Within PBEsol, γ-germanium nitride (remark: doubtful) is found to have an energy relative to the P63/m structure of 50.39 meV/atom. VWO5 (Cc) was studied in SevenNet-l3i5 (machine-learned potential), where its lowest optical phonon at the zone centre (negative if imaginary) equals 87.80 cm⁻¹. zinc telluride (#181) (+2.25% equibiaxial strain in (0001)) was studied in PBEsol, where its strain normal to the (0001) plane equals -1.925 %. Within HSE06@PBE, a freestanding sheet of SnSb2Te4 (both in-plane lattice constants changed by +1.5%) is found to have a theoretical band gap of 0.85 eV. Within PBE, a sheet of Mn2SeTe (remark: doubtful) is found to have a work function of 4.53 eV. Ru3Sb (#59) was studied in MACE-MPA-0 (machine-learned potential), where its bulk modulus equals 234 GPa. As measured, MgZn2O3 (alloy, P63mc) has a band gap of 3.99 eV (film, optical transmission). Within HSE06@PBE, MgZn2O3 (P3m1) (-2% uniaxial strain along [1-100]) is found to have a theoretical smallest direct gap of 3.049 eV. cubic SrTiO3 (Pm-3m) (on the lattice of BaTiO3) was studied in PBEsol, where its mean distance to the nearest neighbour equals 2.151 Å and its mean distance from the Sr site to its 12 nearest neighbours equals 2.809 Å. PdMoS4 (#74) was studied in PET-MAD-S 1.6 (machine-learned potential) (remark: without LO-TO splitting), where its highest zone-center phonon equals 371 cm⁻¹. Within PET-OMat-S (machine-learned potential), MnTi2PbO6 (#146) is found to have a lowest optical phonon at the zone centre (negative if imaginary) of 97.10 cm⁻¹. Within PET-OMat-S (machine-learned potential), Au3In2Sn (C2/m) (remark: without LO-TO splitting) is found to have a highest zone-center phonon of 147 cm⁻¹. VNbO4 (#65) (-1% uniaxial strain parallel to [100]) was studied in CHGNet 0.3.0 (machine-learned potential), where its energy relative to the unstrained cell equals 1.050 meV/atom and its uniaxial stress, positive in tension equals -2.893 GPa.